Q: What does PBEsol give for TmMn2Ge2 (I4/mmm) (-3% biaxial strain in the (110) plane)?
A: The spin polarization P close to the Fermi level is -78.65 %, the largest on-site spin moment is 1.889 μB, the ΔE vs. the undeformed cell is 24.11 meV per atom and the mean in-plane stress σ_∥ (positive = tensile) is -8.655 GPa.
Measurements on unstrained TmMn2Ge2 (I4/mmm) find an ordered moment of 6.63 μB (polycrystal, for Tm, 2 K, neutron powder diffraction).

Task: estimate the HSE06+D3 result for tetragonal BiOBr (P4/nmm) (-4.5% biaxial strain in the (001) plane).
Answer: calculated smallest valence-to-conduction band gap at the same k-point 4.246 eV, median of the energy distribution of optical transitions 7.101 eV, ΔE vs. the undeformed cell 46.33 meV per atom and mean in-plane stress σ_∥ (positive = tensile) -7.858 GPa
In the lab, unstrained BiOBr (P4/nmm) shows a smallest direct gap of 3.0 eV (293 K, optical absorption).

Task: estimate the HSE03 result for Rb3TaS4 (I-43m).
Answer: calculated smallest valence-to-conduction band gap at the same k-point 3.359 eV

Task: estimate the HISS result for Cu4PbSiS4Se2 (Cm) (-2.4% biaxial strain in the (001) plane) (remark: doubtful).
Answer: calculated E_gap 0.3 eV

Q: What does r2SCAN give for Hf8NiCo3 (P4/mmm) (+2.25% biaxial strain in the (001) plane, other dimensions held)?
A: The N(E) within ~0.4 eV of E_F is 0.874 states/eV per atom, the spin polarization P close to the Fermi level is -5.90 %, the largest on-site spin moment is 1.568 μB, the ΔE vs. the undeformed cell is 16.45 meV per atom and the mean in-plane stress σ_∥ (positive = tensile) is 6.341 GPa.

Q: What does LDA give for ordered Ba0.5Sr0.5PO3 (Cm)?
A: The calculated E_gap is 0.6 eV.

Task: estimate the SCAN result for NiAgCu2 (P2/m).
Answer: enthalpy of formation 0.2 eV per atom

Q: What does PBEsol give for MgLi2SiTe4 (I-42m)?
A: The average volume per atom is 30 Å3/atom.

Q: What does HSE06 give for Ba2MnSO6 (P4/mmm) (remark: not the ground state)?
A: The average volume per atom is 12 Å3/atom.

Task: estimate the PBEsol result for ScNiO3 (R3c).
Answer: enthalpy of formation -2.2 eV per atom

Q: What does r2SCAN give for NiVSb2 (P63/mmc)?
A: The crystallographic density D_x is 8.001 g/cm^3, the average nearest-neighbor distance is 2.599 angstrom, the a-axis lattice constant is 3.757 angstrom, the c-axis length is 11.99 angstrom and the average of the 8 shortest interatomic distances from the V site is 2.788 angstrom.

Task: estimate the r2SCAN+rVV10 result for Y2CrPt3Si4 (P-4m2).
Answer: average volume per atom 17 Å3/atom

Task: estimate the MGGAC result for Ba4N2HCl (R-3m).
Answer: average electron effective mass 0.76 m0

Task: estimate the PET-OMat-S (machine-learned potential) result for Ce2S2Te (P-3m1).
Answer: lowest q = 0 optical phonon frequency ν_opt (minus sign if imaginary) 68.95 cm-1

Task: estimate the vdW-DF result for SrHg2InBi (C2/m) (+2% biaxial strain in the (010) plane).
Answer: N(E) within ~0.2 eV of E_F 0.266 states/eV per atom and mean in-plane stress σ_∥ (positive = tensile) 0.605 GPa

Task: estimate the PET-OMAD-S (machine-learned potential) result for rorisite (CaFCl) (P4/nmm) (+2.4% biaxial strain in the (001) plane, other dimensions held).
Answer: ΔE vs. the undeformed cell 8.005 meV per atom and mean in-plane stress σ_∥ (positive = tensile) 3.011 GPa